Compound, Symmetry, System, Functional, Remark, Formation energy per atom [eV/atom], expt.
orthorhombic SiTeS, "I2₁2₁2₁, #24", -, PBE, -, -0.31, -
tetragonal ordered CdS₀.₈Te₀.₂, "I4̄m2, #119", -, r²SCAN, -, -0.75, -
rhombohedral Pt₂PBr, "R3m, #160", -, PBE+D3(BJ), -, -0.21, -
orthorhombic Pt₃Ge₂, "Cmcm, #63", -, r²SCAN, doubtful: it includes the strain energy of another functional's geometry, -0.44, -
rhombohedral Nb₂Si₃C₅, "R3m, #160", -, MACE-MPA-0 (machine-learned potential), -, -0.01, -
hexagonal YFePt₄, "P6̄m2, #187", -, PBEsol, -, -0.52, -
monoclinic TaNb₂N₃, "Cm, #8", -, PBEsol, -, -1.37, -
ZrO2, Pca21, -, LDA, doubtful: it includes the strain energy of another functional's geometry, -3.87, "ZrO2 (P21/c): formation enthalpy = -1101 kJ/mol, or -3.802 eV per atom (at 298.15 K)"
tetragonal In₂Te₅, "I4/m, #87", -, PET-OMat-S (machine-learned potential), -, -0.24, In2Te5 (phase not stated): formation enthalpy = -0.2596 eV/atom (298.15 K)
NaBiCl4, C2/m, "sheet, 1 layer", PBE+D3(BJ), -, -1.33, -
cubic ordered Sn₀.₅Ge₀.₅, "F4̄3m, #216", -, PBEsol, doubtful: it includes the strain energy of another functional's geometry, 0.02, -
SnSiGe2, Cm, -, LDA, -, 0.07, -
antifluorite Be₂B, "Fm3̄m, #225", -, PBE, -, 0.05, formation enthalpy = -16.7 kcal/mol (298 K)
cubic ordered GaSb₀.₇₅As₀.₂₅, "P4̄3m, #215", -, MACE-MPA-0 (machine-learned potential), -, -0.19, -
TiSn3O8, P3m1, -, MACE-MPA-0 (machine-learned potential), -, -1.83, -
rhombohedral ScAlIn₂O₆, "R3, #146", -, r²SCAN, -, -2.68, -
cubic Nb₂Cd₃P₄, "P4̄3m, #215", -, PET-OMAD-S (machine-learned potential), -, -0.07, -
trigonal LiGaS₂, "P3m1, #156", -, PBEsol, -, -0.91, -
In₃Sb₃SeS₅Te₃, -, 2D sheet, PBEsol, -, -0.34, -
tetragonal ordered Ta₀.₅Nb₀.₅Te₄, "P422, #89", -, SevenNet-0 (machine-learned potential), -, -0.34, -
monoclinic InGaSeTe, "Cm, #8", "2D sheet, 1-layer slab", PET-OMAD-S+D3(BJ) (machine-learned potential), -, -0.11, -
monoclinic HfSnSeS₃, "C2/m, #12", -, r2SCAN+D3(BJ), -, -1.13, -
orthorhombic VCoSi, "Pnma, #62", -, LDA, doubtful: it includes the strain energy of another functional's geometry, -0.60, -
tetragonal GeSi₁₁, "P4̄m2, #115", -, PET-OMat-S (machine-learned potential), -, 0.01, -
monoclinic Zn₅SSe₂Te₂, "Cm, #8", -, LDA, doubtful: it includes the strain energy of another functional's geometry, -0.54, -
monoclinic GeSSe, "P2/m, #10", "2D sheet, 1-layer slab", PET-OMAD-S (machine-learned potential), doubtful: it includes the strain energy of another functional's geometry, -0.21, -
cubic CsKAgInBr₆, "F4̄3m, #216", -, SevenNet-l3i5 (machine-learned potential), -, -1.21, -
VSn2S3Se3, Cm, "sheet, 1 layer", LDA, doubtful, -0.47, -
alpha-ZrSi, -, -, PET-MAD-S 1.6 (machine-learned potential), -, -1.00, "formation enthalpy = -37 kcal/mol (FeB type, 298 K)"
monoclinic Co₂Ag₂Al₃, "Cm, #8", -, SevenNet-l3i5 (machine-learned potential), -, -0.18, -
trigonal Ge₂SbGaTe₅, "P3m1, #156", -, rev-vdW-DF2, -, -0.12, -
monoclinic InGaAl₂Sb₄, "Pm, #6", -, PET-OMat-S (machine-learned potential), -, -0.12, -